Simulation summary

According to DFT-LDA, ordered ZnS0.4Se0.4Te0.2 (I-4m2, #119) (remark: doubtful: it includes the strain energy of another functional's geometry) has an E_f of -0.64 eV/atom.
At the HSE06@PBE level, ordered In0.5Al0.5N (P3m1, #156) (+1% biaxial strain in the (0001) plane, other dimensions held) shows a calculated minimum direct band gap of 2.012 eV. In the lab, In0.5Al0.5N (alloy, wurtzite, P63mc) shows an optical gap of 2.56 eV (film, sputtered on sapphire, degenerate n-type 10^20-10^21 cm-3, Burstein-Moss shifted).
According to DFT (PBEsol), FeNiB2 (Imma) (+4.5% biaxial strain in the (001) plane, other dimensions held) has an average nearest-neighbor distance ⟨d_NN⟩ of 1.963 Å, a shortest B–neighbor distance in the first coordination shell of 1.824 Å and a distance from B to its farthest first-shell neighbor of 2.216 Å.
According to PET-MAD-S 1.6 (machine-learned potential), HfZrTiN3 (P3m1) has a c44 of 177.1 GPa, a Poisson's ratio (Voigt–Reuss–Hill average) of 0.238, an isotropic aggregate V_P of 6.760 km s⁻¹, a v_t (polycrystal) of 3.964 km s⁻¹ and a Debye temperature Θ_D from the average sound velocity of 585.9 K.
According to PET-OMat-S (machine-learned potential), Cu2O3Pb (Cmmm, #65) (remark: without LO-TO splitting) has a highest optical phonon frequency at Γ of 547 1/cm.
At the r2SCAN meta-GGA level, Zn7S4Se3 (R3m) (-0.8% biaxial strain in the (0001) plane) shows an out-of-plane strain ε_⊥ for the (0001) orientation of 0.521 %.
According to DFT (PBEsol), CoIrNiRuSi8 (Pmm2, #25) has an E_f of -0.49 eV/atom.
At the DFT (PBE) level, a 2D sheet of In2SnTe4 (on the lattice of SnSc2Te4) shows a work function φ of 4.90 eV.
According to GW (G₀W₀@PBE), h-boron nitride has a calculated electronic band gap of 5.09 eV. In experiments on it, the band gap is 6.5 eV (hexagonal, approximate).
At the DFT (PBEsol) level, ordered Ga0.5Al0.5Bi (P3m1, #156) (-2.4% uniaxial strain along [0001]) shows a ⟨ε_⊥⟩ of 0.552 %.
According to DFT (PBEsol), B2 CoAl (Pm-3m) has a cell volume per atom of 11.2 Å3/atom.
At the DFT (PBEsol) level, Ba2FeTaO6 (barium iron tantalate) (P4/mmm, #123) (-4.5% uniaxial strain along [110]) (remark: not the ground state) shows a cell volume per atom of 12.9 Å3/atom.
At the DFT (PBEsol) level, Cd4ZnHgSe2Te4 (P3m1) shows a crystallographic density D_x of 6.175 g/cm³, an average nearest-neighbor distance ⟨d_NN⟩ of 2.689 Å, a cell parameter a of 4.441 Å, a unit cell dimension c of 21.79 Å and a Hg-site bond length averaged over the 4 nearest neighbours of 2.685 Å.
According to DFT (PBE), Sr2RuNbO6 (P4/mmm) (+2% biaxial strain in the (001) plane) has a DOS within ~0.2 eV of E_F of 0.253 states/eV per atom, a largest single-site spin moment (m_max) of 0.959 μ_B, a strain energy per atom of 11.15 meV atom⁻¹ and an average in-plane stress (tensile positive) of 6.900 GPa.
At the MACE-MPA-0 (machine-learned potential) level, Al2O6SnSr (P4/mmm, #123) shows a c44 of 34.93 GPa, a Poisson's ratio (Voigt–Reuss–Hill average) of 0.361, an isotropic aggregate V_P of 6.538 km s⁻¹, a v_t (polycrystal) of 3.047 km s⁻¹ and a Debye temperature Θ_D from the average sound velocity of 461.4 K.
At the RPBE level, D03 Fe3Ge (remark: doubtful) shows a DOS within ~0.2 eV of E_F of 0.865 states/eV per atom.
At the DFT (PBE) level, MnNiAl (P63/mmc) (+1% uniaxial strain along [1-100]) shows a DOS within ~0.2 eV of E_F of 0.650 states/eV per atom, a spin polarisation of the electronic states near the Fermi level of -42.57 %, a largest single-site spin moment (m_max) of 2.992 μ_B, a strain energy per atom of 0.777 meV atom⁻¹ and a uniaxial tensile stress (negative in compression) of 2.078 GPa.
According to HSE06@PBE, cubic perovskite calcium hafnate (at 2 GPa) has a calculated minimum direct band gap of 5.750 eV.
According to HSE06 hybrid DFT, BiGdO8V2 (I-4m2, #119) has a calculated electronic band gap of 4.14 eV. When BiGdO8V2 (alloy, I41/amd) is measured, the band gap is 2.6 eV (diffuse reflectance).
According to DFT (PBE), PtNi3Ge2Si2 (Pm) (-0.75% biaxial strain in the (001) plane) has a calculated electronic band gap of 0.00 eV.
At the MACE-MPA-0 (machine-learned potential) level, Al6CoNiRu4 (Cmmm, #65) (-1% biaxial strain in the (001) plane) shows a strain energy per atom of 2.873 meV atom⁻¹ and an average in-plane stress (tensile positive) of -3.546 GPa.
At the MACE-MPA-0 (machine-learned potential) level, PtTiZn2 (Fm-3m, #225) shows an E_f of -0.49 eV/atom.
According to PET-MAD-S 1.6+D3(BJ) (machine-learned potential), IPZn2 (R3m, #160) has a cell volume per atom of 25.0 Å3/atom.
According to DFT (PBE), GaTa (P63/mmc) has a mean carrier speed at the Fermi energy of 3.550 10⁵ m/s.